Calculated properties

When TiS2 (P-3m1) is measured, the volume is 18.96 Å³/atom (diffraction). 1T-TiS2 (P-3m1) was studied in SCAN+rVV10, where its volume equals 19.2 Å³/atom.